Task: estimate the LDA result for PtTiS2Se2 (P-3m1, trigonal) (remark: without LO-TO splitting).
Answer: highest Γ-point phonon frequency 352 1/cm

Q: What does HSE06 give for PdHf2N (R-3m, rhombohedral)?
A: The calculated band gap E_g is 0.0 eV.

Task: estimate the vdW-DF2 result for CdRh2Pt (Cmmm, orthorhombic) (remark: without LO-TO splitting).
Answer: highest Γ-point phonon frequency 199 1/cm

Q: What does r2SCAN give for palladosilicide (Pd2Si)?
A: The lowest Γ-point phonon frequency excluding acoustic modes (imaginary reported as negative) is 37.98 1/cm.

Task: estimate the PET-OMat-S (machine-learned potential) result for Ni2FeMgC (P4/mmm, tetragonal).
Answer: heat of formation -0.1 eV/atom

Q: What does HSE06 give for B4P2AsSb (Amm2) (at 5 GPa)?
A: The calculated band gap E_g is 1.2 eV.

Q: What does rSCAN give for HgCd3Sb4As3P (R3m, rhombohedral) (remark: doubtful: it includes the strain energy of another functional's geometry)?
A: The E_mix (ref. Cd3HgSb4As4 and Cd3HgSb4P4, both R3m) is 3.949 meV per atom.

Task: estimate the PBEsol result for SrAg4P2 (R-3m, rhombohedral).
Answer: elastic constant C33 104.1 GPa, elastic constant C44 26.08 GPa, VRH Poisson's ratio 0.353, isotropic aggregate V_P 3.939 km/s, transverse acoustic velocity v_T in polycrystalline form 1.877 km/s and Debye temperature (elastic) 235.5 K

Q: What does PBEsol give for t-HfO2 (biaxially strained by -1.2% in the (001) plane) (remark: without LO-TO splitting)?
A: The highest Γ-point phonon frequency is 700 1/cm.
Experiment gives unstrained HfO2 (P21/c) a highest zone-centre phonon of 773 cm⁻¹ (Raman scattering).

Q: What does r2SCAN give for NbHfY2Si2 (P-4m2, tetragonal)?
A: The ρλ figure of merit for c-axis transport is 48.60 10⁻¹⁶ Ω m².

Q: What does rVV10 give for Hf2WSb (P4/mmm)?
A: The heat of formation is -0.1 eV/atom.

Task: estimate the PBEsol result for AlHgTeI (P3m1, trigonal) (remark: doubtful: it relaxed to a cell whose proportions differ from the given one's by over 8%).
Answer: electron effective mass m* 0.28 m_0

Task: estimate the CAM-B3LYP result for In5Al2As7 (R3m) (on the lattice of In5Al2P7).
Answer: calculated band gap E_g 3.8 eV

Q: What does PBEsol give for AlMg2AgSe4 (I-42m, tetragonal) (remark: doubtful)?
A: The directionally averaged hole effective mass (harmonic mean) is 0.544 m_0.

Q: What does HSE06 give for GaAu2Y3 (P4/mmm, tetragonal) (+0.75% [100] uniaxial strain) (remark: without LO-TO splitting)?
A: The highest Γ-point phonon frequency is 173 1/cm.

Q: What does r2SCAN give for Cs3Rb3H3Br2Cl (Cm)?
A: The static dielectric constant κ is 7.